Calculated properties

## CsKNaP [P-3m1, trigonal]
MACE-MPA-0 (machine-learned potential) results
G_VRH: 8.84 GPa
polycrystalline Young's modulus (Hill): 21.83 GPa
C11: 34.76 GPa
C12: 9.73 GPa
C13: 6.62 GPa
C33: 16.79 GPa

## VNb5N6 [R32]
GGA-PBEsol results
B0: 337 GPa

## MgSnN2 [I-42d, tetragonal], [100] axis strained uniaxially by +1%
r²SCAN results
calculated Eg: 1.49 eV
lab value: unstrained MgSnN2 (alloy, Fm-3m): band gap 2.3 eV

## SrZrO3 [R3c, rhombohedral]
GGA-PBEsol results
E_form: -3.41 eV per atom
lab value: SrZrO3 (Pnma): formation enthalpy -1767.3 kJ/mol (298 K)

## Ti4MoWC4 [Pm, monoclinic], (001) biaxial strain, ε = +0.75%
HSE results
density of states N(E) averaged over approximately EF ± 0.2 eV: 0.207 states/eV per atom
strain energy per atom: 2.230 meV atom⁻¹
mean in-plane normal stress in the tension-positive convention: 4.006 GPa

## zircon-type BiVO4, (001) biaxial strain, ε = +2.25%
HSE results
calculated min. direct gap: 4.112 eV
strain energy per atom: 7.520 meV atom⁻¹
mean in-plane normal stress in the tension-positive convention: 3.516 GPa

## Li3Zn [I4/mmm, tetragonal]
HSE results
calculated Eg: 0.00 eV

## Mo2Ru2CN [Pm, monoclinic]
PET-OMat-S (machine-learned potential) results
lowest Γ-point phonon frequency excluding acoustic modes (imaginary reported as negative): 144.3 cm⁻¹